{"compound": "calcium pyroniobate", "space_group": "Cmc2₁, No. 36", "method": "SCAN", "calculated lowest direct band-gap energy E_dir [eV]": 3.585}
{"compound": "potassium mercury titanium telluride K₂HgTiTe₄", "space_group": "I4̄2m, No. 121", "system": "(001) plane strained biaxially by -3%", "method": "DFT-HSE06", "calculated lowest direct band-gap energy E_dir [eV]": 2.002}
{"compound": "Ga₂B₃N₃P₂", "space_group": "Cm, No. 8", "method": "PBE0@PBE", "calculated lowest direct band-gap energy E_dir [eV]": 3.486}
{"compound": "W3MoO12", "space_group": "P4/mmm", "system": "at 9 GPa", "method": "HSE06@PBE", "calculated lowest direct band-gap energy E_dir [eV]": 1.924}
{"compound": "lithium gallate", "space_group": "Pna2₁, No. 33", "system": "(010) plane strained biaxially by +1%", "measured": "unstrained LiGaO2 (Pna21): band gap = 5.6 eV (powder, optical band gap)", "method": "HSE06@PBE", "calculated lowest direct band-gap energy E_dir [eV]": 4.785}
{"compound": "aluminum vanadate", "space_group": "P4̄2₁m, No. 113", "method": "PBE0", "calculated lowest direct band-gap energy E_dir [eV]": 3.006}
{"compound": "CSi₅N₈", "space_group": "I4̄, No. 82", "system": "[001] axis strained uniaxially by -1%", "method": "GFN1-xTB (tight binding)", "calculated lowest direct band-gap energy E_dir [eV]": 3.208}
{"compound": "silver indium iodide AgInI₂", "space_group": "I4/mcm, No. 140", "system": "(110) plane strained biaxially by +2%", "method": "HSE06@PBE", "calculated lowest direct band-gap energy E_dir [eV]": 1.447}